DFT results

[r2SCAN] Dy2FeN3 (dysprosium iron nitride) (space group Immm) (remark: 4f moments left out): largest local moment = 2.21 μB, magnetic polarization J = 0.00 T, magnetic energy difference ΔE = E_other − E_FM (lowest-energy other order) = -190 meV per magnetic atom
[HSEsol] Ca7PbSn4Se16 (space group C2/m): mean atomic volume = 28.4 Å3/atom
[r2SCAN] intermetallic Ac3Mg2Au3In (space group Amm2): shear modulus = 22 GPa, Young's modulus = 59 GPa
[r2SCAN] Hf4CuSi4 (hafnium copper silicide) (space group C2/m): net magnetization = 0.00 μB/atom
[vdW-DF3-opt2] MgZn2Te3 (magnesium zinc telluride) (space group Cc): theoretical density = 4.91 g/cm3, decomposition energy ΔE_d (compound minus competing phases) = 12 meV atom⁻¹
[r2SCAN] Zr4HO(100) slab (space group I4_1md): surface energy γ = 1.90 J/m^2
[r²SCAN+rVV10] Sc10Ge3Te3(10-10) slab (space group P-62m): surface energy γ = 1.15 J/m^2
[r2SCAN] intermetallic Cu3Sn (space group P6_3/mmc): mean atomic volume = 14.1 Å3/atom [experiment: Cu3Sn (Cmcm): volume = 14.28 Å³/atom (293 K, diffraction)]